Task: estimate the EAM (force field) result for Ta5W2 [C2/m] (-0.5% biaxial strain in the (001) plane).
Answer: V/N 17.2 Å³/atom

Q: What does DFT-PBEsol give for UCo5Si3 [P4/mmm]?
A: The V/N is 12.4 Å³/atom.

Task: estimate the DFT-r2SCAN result for Cu2HgSiSe2Te2 [Ama2].
Answer: V/N 25.4 Å³/atom

Q: What does DFT-r2SCAN give for Sc5Ag4Al [P4/mmm]?
A: The V/N is 19.8 Å³/atom.

Q: What does DFT-r2SCAN give for La4Ga3 [R-3]?
A: The V/N is 28.0 Å³/atom.

Q: What does DFT-r2SCAN give for La2FeRu2Ni [C2/m]?
A: The V/N is 18.1 Å³/atom.

Q: What does DFT-r2SCAN give for In2Al3As4Sb [Imm2]?
A: The V/N is 26.2 Å³/atom.

Q: What does r2SCAN+D3(BJ) give for Si2H8NO2P [P21/c] (remark: doubtful: it relaxed to a cell whose proportions differ from the given one's by over 8%)?
A: The V/N is 11.4 Å³/atom.

Q: What does BEEF-vdW give for IrNiCu3Al5 [P4mm]?
A: The V/N is 13.3 Å³/atom.

Task: estimate the optB86b-vdW result for Au3Sn [I4/mmm].
Answer: V/N 19.1 Å³/atom

Q: What does DFT-PBEsol give for Ti4AlN3 MAX phase (+2.4% equibiaxial strain in (0001))?
A: The V/N is 11.4 Å³/atom.
Experimentally, unstrained Ti4AlN3 (P63/mmc) has a volume of 11.33 Å³/atom (diffraction).

Task: estimate the HISS result for TiCo [Pnma] (remark: doubtful: it relaxed to a cell whose proportions differ from the given one's by over 8%).
Answer: V/N 12.7 Å³/atom

Task: estimate the PET-OMat-S (machine-learned potential) result for Cu5Co7 [P3m1].
Answer: V/N 11.2 Å³/atom

Task: estimate the PET-OMAD-S (machine-learned potential) result for Pb4SnS4Te [I4mm] ([100] axis strained uniaxially by +0.5%).
Answer: V/N 27.7 Å³/atom

Task: estimate the DFT-r2SCAN result for MgYNi4 [F-43m] ([110] axis strained uniaxially by -1%).
Answer: V/N 13.9 Å³/atom

Q: What does PET-OMat-S (machine-learned potential) give for HfSi5N8 [I-4] (+1% equibiaxial strain in (001))?
A: The V/N is 10.7 Å³/atom.

Task: estimate the DFT-HSE06 result for tricopper arsenide [Pm-3m].
Answer: V/N 24.2 Å³/atom
As measured, Cu3As (P-3c1) has a volume of 13.48 Å³/atom (diffraction).

Task: estimate the DFT-HSE06 result for α-diplatinum silicide ([110] axis strained uniaxially by -2%).
Answer: V/N 15.2 Å³/atom
In experiments on unstrained Pt2Si (I4/mmm), the volume is 15.49 Å³/atom (diffraction).

Q: What does DFT-r2SCAN give for Mg2Hg3Te5 [I-4m2]?
A: The V/N is 34.8 Å³/atom.

Q: What does DFT-r2SCAN give for hafnium silicate [I41/amd] ([001] axis strained uniaxially by +0.5%)?
A: The V/N is 10.7 Å³/atom.
Experiment gives unstrained HfSiO4 (I41/amd) a volume of 10.73 Å³/atom (diffraction).

Q: What does DFT-r2SCAN give for InGa2BP4 [P-4m2]?
A: The V/N is 19.1 Å³/atom.

Task: estimate the DFT-HSE06 result for W5Co [Cmmm].
Answer: V/N 15.2 Å³/atom

Q: What does MACE-MPA-0 (machine-learned potential) give for LaBiO2 [R-3m]?
A: The V/N is 21.1 Å³/atom.

Q: What does DFT-PBEsol give for Cd2BiPSe6 [Cmc21]?
A: The V/N is 27.1 Å³/atom.

Q: What does DFT-PBEsol give for Y4IrTe3 [Cmmm] (Imma configuration)?
A: The V/N is 27.4 Å³/atom.

Task: estimate the DFT-PBEsol result for Au2InAsSe4 [I-4].
Answer: V/N 27.0 Å³/atom

Q: What does DFT-PBEsol give for Ir2Ni2Ge3Si [Pm] (+1.5% equibiaxial strain in (010))?
A: The V/N is 14.3 Å³/atom.

Q: What does DFT-PBEsol give for Cd7PbS7Se [R3m]?
A: The V/N is 26.2 Å³/atom.

Q: What does DFT-PBEsol give for Pt6NiBi [P4/mmm]?
A: The V/N is 15.7 Å³/atom.

Q: What does MS1 give for Au3Pd [I4/mmm]?
A: The V/N is 16.3 Å³/atom.

Task: estimate the DFT-r2SCAN result for W3Si4C7 [R3m] (under 7.5 GPa).
Answer: V/N 11.1 Å³/atom

Q: What does HSE06+D3(BJ) give for 6R-tantalum diselenide [R3m] ([11-20] axis strained uniaxially by +0.5%)?
A: The V/N is 20.2 Å³/atom.
When unstrained TaSe2 (P63/mmc) is measured, the volume is 21.75 Å³/atom (diffraction).